Calculated properties

cubic K$_2$Sn$_2$O$_3$ by PBEsol, Reuss's bound at 300 K -> PBEsol Reuss bulk modulus K$_R$ at 300 K 21.5 GPa
cesium indium oxide (CsInO$_2$) (space group I-42d, No. 122) by r²SCAN -> density 5.52 g/cm^3, energy above the lowest-energy combination of other phases 2 meV per atom, atomization energy per atom 3.87 eV per atom
SrCaNi2P2 (space group P63/mmc) by r²SCAN -> r2SCAN resistivity of a square wire of width 8 nm at 300 K 19.3 μΩ cm
protactinium platinum phosphide (PaPtP) (space group P-6m2, No. 187) by r²SCAN -> density 13.34 g/cm^3, energy above the lowest-energy combination of other phases -29 meV per atom, atomization energy per atom 6.37 eV per atom, DOS at E$_F$ 0.24 per eV per atom
lithium aluminum hydride (Li$_5$Al$_6$H$_4$) (space group R-3m, No. 166) by r2SCAN+rVV10 -> volume per atom 12 Å^3/atom
tellurium trioxide (TeO$_3$) (space group R-3c, No. 167) by r2SCAN+rVV10 -> density 6.42 g/cm^3, energy above the lowest-energy combination of other phases -75 meV per atom, atomization energy per atom 3.78 eV per atom; vs experiment: density = 5.07 g/cm³
LiHCl2 (space group Pmn21) by r2SCANh -> magnetization M 0.0 μB per atom
ScTaO$_3$F$_2$ (space group Pba2, No. 32) by G0W0 from r2SCAN, before the exciton -> theoretical G0W0 band gap without excitonic effects 4.80 eV
Er-Ga compound ErGa$_3$ (space group Pm-3m, No. 221) by GGA-PBE -> volume per atom 19 Å^3/atom; vs experiment: volume = 18.67 Å³/atom (diffraction)
NbMoS4 (space group Pm) by rev-vdW-DF2 -> magnetization M 0.0 μB per atom
Na2Ta3O6 (space group P-62m) by r2SCAN+rVV10 -> theoretical bandgap energy 0.0 eV
mercury tin fluoride (Hg$_3$SnF$_6$) (space group P2$_1$/c, No. 14) by an independent-particle absorption spectrum (r2SCAN, shifted to HSE06's gap) -> double refraction for 589 nm light 0.763, refractive index at 589 nm 2.06, theoretical energy of the absorption threshold above the fundamental gap 0.10 eV
silver lead zinc sulfide (Ag$_2$PbZnS$_4$) (space group I-4, No. 82) by r2SCAN+rVV10 -> magnetization M 0.0 μB per atom
silver(I,III) oxide (AgO) (space group P6$_2$22, No. 180) by r²SCAN -> density 7.93 g/cm^3, energy above the lowest-energy combination of other phases 21 meV per atom, atomization energy per atom 2.99 eV per atom, DOS at E$_F$ 0.46 per eV per atom; vs experiment: AgO (P21/c): density = 7.483 g/cm³ (298 K)
lead hexafluorozirconate (PbZrF$_6$) (space group P2/c, No. 13) by r2SCAN, of the electrons alone, at long wavelengths -> birefringence Δn 0.050, refractive index n 1.728
indium fluoride (InF$_3$) (space group Pm-3m, No. 221) by r2SCAN, of the electrons alone, at long wavelengths -> refractive index n 1.422, birefringence Δn 0.000; vs experiment: InF3 (R-3c): refractive index = 1.453 (at 589 nm)
NaAgF4 (space group I4/mcm) by r²SCAN -> electronic contribution to the dielectric constant 2.68, minimum optical vibrational frequency 63 cm⁻¹, max. Gamma-point phonon frequency (incl. LO/TO splitting) 620 cm⁻¹, ν(Na) for oscillation in unison with its own images 181 cm⁻¹
MgPt5As (space group P4/mmm) by r²SCAN -> r2SCAN resistivity of a square wire of width 8 nm at 300 K 33.6 μΩ cm
SrCu$_2$GeS$_4$ (space group I222, No. 23) by r²SCAN -> largest principal effective mass of holes 0.77 m_0, hole density-of-states effective mass 0.55 m_0, VB1–VB2 splitting at the VBM 1.57 eV, minimum splitting between the top two valence bands near the VBM 1.44 eV, heaviest directional mass among electrons and holes 0.77 m_0
magnesium oxalate (MgC$_2$O$_4$) (space group P2$_1$/c, No. 14) by HSE06, of the electrons alone, at long wavelengths -> birefringence Δn 0.163, refractive index n 1.603
D023 Pd$_3$In by r²SCAN -> formation enthalpy -0.5 eV per atom
calcium chlorite (Ca(ClO$_2$)$_2$) (space group C2/m, No. 12) by r2SCAN+rVV10 -> theoretical E$_g$^dir 2.76 eV
potassium strontium uranium oxide (KSr$_3$UO$_6$) (space group R-3c, No. 167) by r²SCAN -> volume per atom 17 Å^3/atom
barium lanthanum selenide (BaLa$_2$Se$_4$) (space group I-42d, No. 122) by r2SCAN+rVV10 (remark: without LO-TO splitting) -> ω$_{max}$(Γ) 174 cm⁻¹